Computed values

We ran r²SCAN on MnCu2SiSe2Te2 (space group Fmm2, #42) and found that its hole eff. mass (directional harmonic avg.) is 0.277 m_e and its largest atomic spin magnetic moment is 4.423 Bohr magnetons. When Cd2K2OSe2 (space group C2/m, #12) ((010) biaxial strain, ε = +3%) is calculated with r²SCAN, the cell volume per atom is 26.5 Å³ per atom. We ran GGA-PBEsol on CuRuTa (space group I4mm, #107) and found that its formation energy is -0.15 eV/atom. When ordered In0.2Al0.8N (space group Imm2, #44) is calculated with PET-OMat-S (machine-learned potential), the cell volume per atom is 11.6 Å³ per atom. When unstrained NbKO3 (P4mm) is measured, the volume is 12.98 Å³/atom (diffraction). We ran r²SCAN+D3(BJ)-ATM on tetragonal perovskite NbKO3 (+2% [001] uniaxial strain) and found that its cell volume per atom is 13.0 Å³ per atom. We ran GGA-PBEsol on ZrSi5N8 (space group R-3m, #166) and found that its formation energy is -0.98 eV/atom. We ran GGA-PBEsol on wolframite WNiO4 (remark: not the ground state) and found that its minimum optical phonon frequency ω_min at the Γ point (imaginary modes negative) is 97.86 1/cm. We ran r²SCAN on Sc4PAsBiSb (space group P2/m, #10) and found that its electronic density of states near the Fermi level (within about 0.4 eV) is 0.226 states/eV per atom, its frequency of the highest optical mode at Γ in the computed cell is 285.2 1/cm and its ΔH_mix relative to Sc4PAsSb2 (P2/m) and Sc4PAsBi2 (P2/m) is -1.441 meV atom⁻¹. Experimentally, unstrained HgTe (F-43m) has a band gap of 0 eV (a semimetal, at an unstated temperature). When cubic HgTe (space group F-43m, #216) (ε_biax = +1.5% in the (110) plane, all other strains zero) is calculated with HSE, the calculated electronic band gap is 0.00 eV. When WRuCoIr (space group Pmmm) is calculated with PET-OMat-S (machine-learned potential), the Hill shear modulus is 169.1 GPa, the modulus of elasticity (Hill average) is 425.5 GPa, the Poisson's ratio νH in the Hill approximation is 0.258, the polycrystalline longitudinal sound velocity is 5.638 km/s, the transverse wave speed cT in a polycrystalline solid is 3.220 km/s and the ΘD (elastic) is 445.8 K. When Sn3S2Se4 (space group P-3m1, #164) is calculated with r²SCAN+D3(BJ), the minimum optical phonon frequency ω_min at the Γ point (imaginary modes negative) is 18.91 1/cm. When ordered W0.25Mo0.75N (space group P-3m1, #164) is calculated with r²SCAN+SOC, the cell volume per atom is 10.0 Å³ per atom. When SnZn4Te5 (space group I4/mmm, #139) is calculated with r²SCAN, the minimum optical phonon frequency ω_min at the Γ point (imaginary modes negative) is -53.66 1/cm. When AuAlBa2 (space group Amm2, #38) is calculated with mBEEF, the formation energy is -0.55 eV/atom. We ran TPSS on InLuCsF7 (space group Amm2, #38) (remark: doubtful) and found that its hole eff. mass (directional harmonic avg.) is 5.239 m_e. When ordered GaAs0.5P0.25Sb0.25 (space group I-4, #82) is calculated with AM05, the conduction-band effective mass is 0.03 m_e. When SnZrRaBaO6 (space group F-43m, #216) is calculated with HSE, the calculated electronic band gap is 5.77 eV. When GaZn2AgSe4 (space group I-42m, #121) (-2.4% [110] uniaxial strain) is calculated with HSE, the minimum optical phonon frequency ω_min at the Γ point (imaginary modes negative) is 48.21 1/cm. We ran GGA-PBEsol on L12 PdNi3 (remark: without LO-TO splitting) and found that its highest optical phonon frequency at Γ is 275 1/cm. When TaCoNiCu (space group Pmmm) (on the lattice of TaRuNiCu) is calculated with HSE (remark: doubtful; without LO-TO splitting), the highest optical phonon frequency at Γ is 232 1/cm. We ran PET-MAD-S 1.6 (machine-learned potential) on In3Al3As2Sb4 (space group P3m1) and found that its second-order elastic constant C44 is 22.18 GPa, its Poisson's ratio νH in the Hill approximation is 0.290, its empirical Vickers hardness estimate is 3.737 GPa, its polycrystalline longitudinal sound velocity is 4.127 km/s, its transverse wave speed cT in a polycrystalline solid is 2.244 km/s and its ΘD (elastic) is 240.1 K. We ran N12-SX on HgSiTe (space group P3m1, #156) and found that its calculated electronic band gap is 0.00 eV. We ran WC on AuKRbAs (space group P2_1/m, #11) (remark: doubtful: it includes the strain energy of another functional's geometry) and found that its formation energy is -0.47 eV/atom. We ran SevenNet-0+D3(BJ) (machine-learned potential) on LiSr2PO (space group P4/mmm) and found that its formation energy is -1.69 eV/atom. When Mn2CoPt9 (space group P-3m1) is calculated with PET-OMat-S (machine-learned potential) (remark: not the ground state), the minimum optical phonon frequency ω_min at the Γ point (imaginary modes negative) is 63.55 1/cm. When TaVGe4 (space group C2/m, #12) is calculated with HSE12s, the electronic density of states near the Fermi level (within about 0.2 eV) is 0.290 states/eV per atom. We ran GGA-PBEsol on Bi4TeSO12 (space group C222, #21) and found that its cell volume per atom is 13.9 Å³ per atom. We ran vdW-DF3-opt2 on B2 NiAl (space group Pm-3m) and found that its electronic density of states near the Fermi level (within about 0.2 eV) is 0.407 states/eV per atom and its average band velocity magnitude at EF is 7.176 10⁵ m/s. When Rb4KAgTe2H2 (space group I4/mmm) is calculated with HISS+SOC, the calculated electronic band gap is 1.66 eV. When Ba2SiO4 (space group Fddd, #70) (in the unit cell of Sr2SiO4) is calculated with GGA-PBEsol, the static dielectric constant ε0 is 8.9. We ran HSE on MgLa2ZrO6 (space group R3) and found that its formation energy is -3.48 eV/atom. We ran GGA-PBEsol on NiIrNbMg (space group F-43m, #216) and found that its cell volume per atom is 14.6 Å³ per atom.